DFT results

moncheite (PtTe2) by r2SCAN+rVV10 (remark: metallic, and in good metals electrons carry most of the heat) -> Wiedemann–Franz estimate of the electron thermal conductivity in r2SCAN at 300 K 22 W/(m·K), ratio of bulk to shear moduli (K/G) 1.62, longitudinal wave speed c_L 3.24 km s⁻¹, transverse speed of sound 1.89 km s⁻¹, mean sound velocity v_m 2.09 km s⁻¹, T_Debye 213 K, minimum phonon thermal conductivity 0.46 W/(m·K)
A-site-ordered perovskite BaLaCo2O6 (No. 123) by r2SCAN+U (remark: metallic, and in good metals electrons carry most of the heat) -> electronic contribution to the thermal conductivity (WF law, PBEsol, 300 K) 19 W/(m·K), ratio of bulk to shear moduli (K/G) 1.98, longitudinal wave speed c_L 6.46 km s⁻¹, transverse speed of sound 3.55 km s⁻¹, mean sound velocity v_m 3.96 km s⁻¹, T_Debye 515 K, minimum phonon thermal conductivity 1.4 W/(m·K)
HfZrC2 (No. 123) by r2SCAN (remark: metallic, and in good metals electrons carry most of the heat) -> Wiedemann–Franz electronic thermal conductivity at 300 K 44 W/(m·K), ratio of bulk to shear moduli (K/G) 1.30, longitudinal wave speed c_L 7.11 km s⁻¹, transverse speed of sound 4.39 km s⁻¹, mean sound velocity v_m 4.84 km s⁻¹, T_Debye 616 K, minimum phonon thermal conductivity 1.6 W/(m·K)
LuPd2Sn (No. 225) by r2SCAN (remark: metallic, and in good metals electrons carry most of the heat) -> Wiedemann–Franz electronic thermal conductivity at 300 K 17 W/(m·K), ratio of bulk to shear moduli (K/G) 3.93, longitudinal wave speed c_L 3.88 km s⁻¹, transverse speed of sound 1.69 km s⁻¹, mean sound velocity v_m 1.91 km s⁻¹, T_Debye 215 K, minimum phonon thermal conductivity 0.58 W/(m·K); vs experiment: Debye temperature = 246 K (cubic L21 Heusler, ceramic, calorimetric, relaxation calorimetry)
Pt2ZnAl (No. 123) by r2SCAN (remark: metallic, and in good metals electrons carry most of the heat) -> Wiedemann–Franz electronic thermal conductivity at 300 K 130 W/(m·K), ratio of bulk to shear moduli (K/G) 2.58, longitudinal wave speed c_L 4.62 km s⁻¹, transverse speed of sound 2.34 km s⁻¹, mean sound velocity v_m 2.62 km s⁻¹, T_Debye 322 K, minimum phonon thermal conductivity 0.88 W/(m·K)
TiMo2GaC2 (P63/mmc) by r2SCAN (remark: metallic, and in good metals electrons carry most of the heat) -> Wiedemann–Franz electronic thermal conductivity at 300 K 13 W/(m·K), ratio of bulk to shear moduli (K/G) 1.73, longitudinal wave speed c_L 7.40 km s⁻¹, transverse speed of sound 4.23 km s⁻¹, mean sound velocity v_m 4.70 km s⁻¹, T_Debye 610 K, minimum phonon thermal conductivity 1.7 W/(m·K)
MoCoP (No. 189) by r2SCAN (remark: metallic, and in good metals electrons carry most of the heat) -> electronic contribution to the thermal conductivity (WF law, PBEsol, 300 K) 12 W/(m·K), ratio of bulk to shear moduli (K/G) 1.90, longitudinal wave speed c_L 7.28 km s⁻¹, transverse speed of sound 4.05 km s⁻¹, mean sound velocity v_m 4.51 km s⁻¹, T_Debye 587 K, minimum phonon thermal conductivity 1.6 W/(m·K)
Y2Rh3Al (No. 166) by r2SCAN (remark: metallic, and in good metals electrons carry most of the heat) -> Wiedemann–Franz electronic thermal conductivity at 300 K 37 W/(m·K), ratio of bulk to shear moduli (K/G) 2.74, longitudinal wave speed c_L 5.06 km s⁻¹, transverse speed of sound 2.51 km s⁻¹, mean sound velocity v_m 2.81 km s⁻¹, T_Debye 321 K, minimum phonon thermal conductivity 0.82 W/(m·K)
TaPd2 (No. 71) by r2SCAN (remark: metallic, and in good metals electrons carry most of the heat) -> Wiedemann–Franz electronic thermal conductivity at 300 K 47 W/(m·K), ratio of bulk to shear moduli (K/G) 2.88, longitudinal wave speed c_L 4.84 km s⁻¹, transverse speed of sound 2.36 km s⁻¹, mean sound velocity v_m 2.65 km s⁻¹, T_Debye 316 K, minimum phonon thermal conductivity 0.85 W/(m·K)
HfVGa (No. 74) by r2SCAN (remark: metallic, and in good metals electrons carry most of the heat) -> Wiedemann–Franz electronic thermal conductivity at 300 K 9.2 W/(m·K), ratio of bulk to shear moduli (K/G) 1.53, longitudinal wave speed c_L 4.84 km s⁻¹, transverse speed of sound 2.86 km s⁻¹, mean sound velocity v_m 3.16 km s⁻¹, T_Debye 367 K, minimum phonon thermal conductivity 0.89 W/(m·K)
D022 HfGa3 (I4/mmm) by r2SCAN (remark: metallic, and in good metals electrons carry most of the heat) -> Wiedemann–Franz electronic thermal conductivity at 300 K 64 W/(m·K), ratio of bulk to shear moduli (K/G) 1.38, longitudinal wave speed c_L 4.84 km s⁻¹, transverse speed of sound 2.94 km s⁻¹, mean sound velocity v_m 3.24 km s⁻¹, T_Debye 377 K, minimum phonon thermal conductivity 0.91 W/(m·K)
KSn2 (P63/mmc) by r2SCAN (remark: metallic, and in good metals electrons carry most of the heat) -> Wiedemann–Franz electronic thermal conductivity at 300 K 18 W/(m·K), ratio of bulk to shear moduli (K/G) 1.84, longitudinal wave speed c_L 3.25 km s⁻¹, transverse speed of sound 1.82 km s⁻¹, mean sound velocity v_m 2.03 km s⁻¹, T_Debye 192 K, minimum phonon thermal conductivity 0.39 W/(m·K)